Simulation summary

Zn₃MgO₄(112̄0) surface (space group R3̄m, No. 166), 6.1 Å film by HSE03 → theoretical direct band gap 1.740 eV [lab value: Zn3MgO4 (alloy, P63mc): band gap = 3.83 eV (film, optical absorption)]
GaIn₂Sb₃ (space group P3m1, No. 156) by LDA → density of states within about 0.4 eV of the Fermi energy 0.068 states/eV per atom
PdSr₂O₃ (space group Immm, No. 71), under +3.6% of biaxial strain in the (001) plane by PBE → lattice parameter a 3.715 angstrom, cell length b 4.178 angstrom, c lattice constant 12.69 angstrom [lab value: PdSr2O3 (Immm): a = 3.531 Å (295 K, powder X-ray diffraction, on the paper's own axes)]
Si₂GeO₆ (space group C2, No. 5), neutral Si monovacancy, 36-atom cell by HSE06 → theoretical E_gap (HOMO-LUMO) 2.753 eV, net μ_spin per cell 4 μ_B, maximum atom-resolved spin moment 0.842 μ_B
Ga₄InP₃As₂(112̄0) surface (space group R3m, No. 160), 4.0 Å film by MACE-MPA-0+D3(BJ) (machine-learned potential) → surface formation energy 0.75 J m⁻²
Ni2CuAl3 (space group P4mm), neutral Ni-on-Cu antisite, 24-atom cell, from the pure elements by vdW-DF-cx (remark: doubtful: it includes the strain energy of another functional's geometry) → defect formation energy -0.36 eV
ZnCdTe₂(110) surface (space group I4̄2d, No. 122), 11.1 Å film by HSE06@PBE → conduction band minimum below the vacuum level 3.39 eV
TaZr₂HfO₈ (space group I4̄2m, No. 121) by PBEsol → crystal density 8.500 g/cc, ⟨d_NN⟩ 2.041 angstrom, lattice parameter a 5.055 angstrom, c lattice constant 10.24 angstrom, avg. distance from Zr to its 4 NNs 2.078 angstrom, avg. distance from Ta to its 4 NNs 1.980 angstrom
NiCo₂Fe₃ (space group P2/m, No. 10) by BLYP → density of states within about 0.4 eV of the Fermi energy 1.022 states/eV per atom, spin polarisation of the electronic states near the Fermi level -68.62 %, maximum atom-resolved spin moment 2.703 μ_B
WTa(010) surface (space group Cmmm, No. 65), 4.6 Å film by RPBE → theoretical band gap 0.00 eV
VNbO₄(110) surface (space group I4₁md, No. 109), 7.0 Å film by PBEsol → surface formation energy 1.02 J m⁻²
SnFe₂PbO₆ (space group R3, No. 146) by PBE → maximum atom-resolved spin moment 3.931 μ_B
HgZnSSe (space group Pmm2, No. 25), In substituting for Hg, 1 in 8 by r2SCAN → theoretical width of the largest electronic gap close to E_F 0.480 eV, theoretical E_gap (HOMO-LUMO) 0.000 eV
Zn₂MgO₃(100) surface (space group C2/m, No. 12), 4.5 Å film by LDA → surface formation energy 2.22 J m⁻²
AlGa₃O₆ (space group Cm, No. 8), Sn substituting for Ga (site 1 of 3), 11.1% Sn by PBE → lattice parameter a 12.47 angstrom, cell length b 3.080 angstrom, c lattice constant 5.918 angstrom, ⟨d⟩ from the doped site to its 6 NNs 2.136 angstrom, change in average atomic volume 4.035 %
NbW (space group Cmme) by PBEsol → density of states within about 0.2 eV of the Fermi energy 0.644 states/eV per atom
NiAl5 (space group C2/m), (100) surface, 20.0 Å film by r2SCAN → E_vac − E_F 4.13 eV
SnSiO₄ (space group C222₁, No. 20) by PBEsol (remark: without LO-TO splitting) → highest optical phonon frequency at Γ 1036 1/cm
GaInSeTe (space group Cm, No. 8) by PET-OMat-S+D3(BJ) (machine-learned potential) → G_Hill 12.67 GPa, Young's modulus (Voigt–Reuss–Hill average) 32.62 GPa, polycrystalline Poisson's ratio ν (Hill average) 0.287
rhombohedral GeSe(112̄0) surface, 15.7 Å film by HSE06@PBE → VBM depth below vacuum 5.00 eV [lab value: GeSe (orthorhombic layered, Pnma): ionisation energy = 5.48 eV (XPS)]
YNa₃Cl₆(112̄0) surface (space group R3̄, No. 148), 3.5 Å film by HSE06@PBE → theoretical band gap 5.76 eV
Li4SiO4 (space group P-1), N substituting for O (site 2 of 4), 1 in 16 by r2SCAN → net μ_spin per cell 1 μ_B, maximum atom-resolved spin moment 0.520 μ_B
HfSrO₃ (space group Imma, No. 74) by HSE06 → theoretical band gap 5.50 eV [lab value: HfSrO3 (cubic perovskite, Pm-3m): band gap = 6.1 eV]
ScGe₂SbS₅ (space group P3m1, No. 156) by PBEsol0 → theoretical direct band gap 1.593 eV